niobium telluride (Nb5Te2) (I4/mmm), -2% biaxial strain in the (001) plane | PBEsol+DMFT | theoretical band gap 0.0 eV
Mg-Zr-Pd-Pt compound Mg4Zr4Pd7Pt (Cm) | DFT-PBEsol | density of states within about 0.4 eV of the Fermi level 0.613 states/eV per atom
SiC (P-4m2) | DFT-PBEsol | volume 11 Å³/atom; vs measured: SiC (R3m): volume 10.35 Å³/atom (diffraction)
LiHfNO (Pmmn) | MACE-MPA-0 (machine-learned potential) | lowest optical phonon at the zone centre (negative if imaginary) 90.83 cm⁻¹
La5As4Bi (I4/mmm), -2% uniaxial strain along [110] | DFT-r2SCAN | lattice constant a 4.417 Å | lattice constant c 31.50 Å | density 6.504 g/cm³ | mean distance to the nearest neighbour 3.071 Å | shortest distance from Bi to its first shell of neighbours 3.087 Å | longest distance from Bi to its first shell of neighbours 3.297 Å
Cu2CdSiSe4 (I-42m) | DFT-PBEsol | mean electron mass 0.05 m_e
Co-Pt-Cu compound Co3PtCu (R3m), at 2.5 GPa | DFT-PBEsol | volume 12 Å³/atom
Cd6S2Se3Te (Cm), +1.6% biaxial strain in the (001) plane, other dimensions held | DFT-HSE06 | theoretical band gap 1.2 eV
In4BPSb4 (R3m) | DFT-PBEsol | lowest optical phonon at the zone centre (negative if imaginary) -122.0 cm⁻¹
L12 TaCo3 (Pm-3m), -1.5% uniaxial strain along [111] | DFT-PBEsol | volume 11 Å³/atom; vs measured: unstrained TaCo3 (Pm-3m): volume 12.36 Å³/atom (diffraction)
AlIn2GaP3Sb (Pm) | DFT-HSE06 | shortest distance from P to its first shell of neighbours 2.360 Å | longest distance from P to its first shell of neighbours 2.641 Å
alpha-diplatinum silicide, +2% uniaxial strain along [110], other dimensions held | DFT-HSE06 | theoretical band gap 0.0 eV
chalcopyrite magnesium silicon phosphide, -3% uniaxial strain along [110] | B1WC | theoretical band gap 2.2 eV; vs measured: unstrained MgSiP2 (chalcopyrite, I-42d): band gap 2.34 eV (UV-vis-NIR transmittance)
Co2Pd2GeSi (P4mm) | rev-vdW-DF2+SOC | net moment 0.2 μB/atom
Ir-Cu-Al compound IrCu3Al3 (R3m) | SOGGA | density of states within about 0.2 eV of the Fermi level 0.380 states/eV per atom
silver barium iron nitride (AgBa2Fe2N3) (Cc) | DFT-r2SCAN | largest spin moment on one atom 2.838 μB
LiOsBi2O6 (R3) | DFT-r2SCAN (remark: doubtful: it includes the strain energy of another functional's geometry) | energy of formation -1.4 eV/atom
FeIr2Zn (P4/mmm), +1% biaxial strain in the (001) plane | r²SCAN+SOC | net moment 0.0 μB/atom
AgHgSI (Pmma), +1.6% biaxial strain in the (001) plane | DFT-r2SCAN (remark: doubtful) | hole mass (harmonic mean over directions) 1.292 m_e
InGa2TeSe2, two-dimensional structure, +3% uniaxial strain in its plane, at right angles to a shortest lattice vector | DFT (LDA) (remark: doubtful) | electron affinity 4.2 eV
barium gallium oxide (BaGa4O7) (Pmn21), +1% biaxial strain in the (001) plane | DFT-PBEsol | volume 14 Å³/atom
AlB2-type tantalum diboride | r²SCAN+rVV10 | density of states within about 0.2 eV of the Fermi level 0.321 states/eV per atom | mean Fermi velocity 9.129 10⁵ m/s
ordered Sn0.125Si0.875 (P-4m2), on the lattice of GeSi7 | WC (remark: doubtful: the gap is so narrow that the bands may be crossed or inverted) | theoretical band gap 0.0 eV
Pb2CdBeSe4 (P3m1) | PET-MAD-S 1.6 (machine-learned potential) | energy of formation -0.5 eV/atom
CuAlF6 (R-3) | optPBE-vdW | largest spin moment on one atom 1.116 μB
PdAg2F5 (C2/m) | SevenNet-l3i5 (machine-learned potential) | shear modulus (Hill average) 10.68 GPa | Young's modulus (Hill average) 29.55 GPa | Poisson's ratio (Hill average) 0.384 | longitudinal speed of sound in a polycrystal 3.153 km/s | transverse speed of sound in a polycrystal 1.371 km/s | elastic Debye temperature 185.9 K
V2Sn3S2Se8 (P3m1), on the lattice of Ta2Sn3S2Se8 | TASK | density of states within about 0.4 eV of the Fermi level 0.385 states/eV per atom | spin polarisation near the Fermi level 72.53 % | largest spin moment on one atom 1.810 μB
triuranium octoxide (U3O8) (Cmmm), started as C222 | MACE-MPA-0 (machine-learned potential) | energy relative to the Cmmm structure 0.00 meV/atom
iridium zinc silicide (Ir4Zn3Si) (I4/mmm) | DFT-HSE06 | density of states within about 0.2 eV of the Fermi level 0.178 states/eV per atom | shear modulus (Hill average) 115.0 GPa | Young's modulus (Hill average) 298.6 GPa | elastic constant C11 416.3 GPa | elastic constant C12 168.2 GPa | elastic constant C13 174.5 GPa
ScNb3C2P2 (P3m1), -0.5% uniaxial strain along [1-100] | HISS | theoretical band gap 0.0 eV
Cs2TeCl4Br2 (I4/mmm) | DFT-HSE06 | theoretical band gap 3.1 eV
Hg6S4SeTe (P3m1), -2% uniaxial strain along [11-20] | Stillinger-Weber (force field) | energy relative to the unstrained cell 1.860 meV/atom | uniaxial stress, positive in tension -1.102 GPa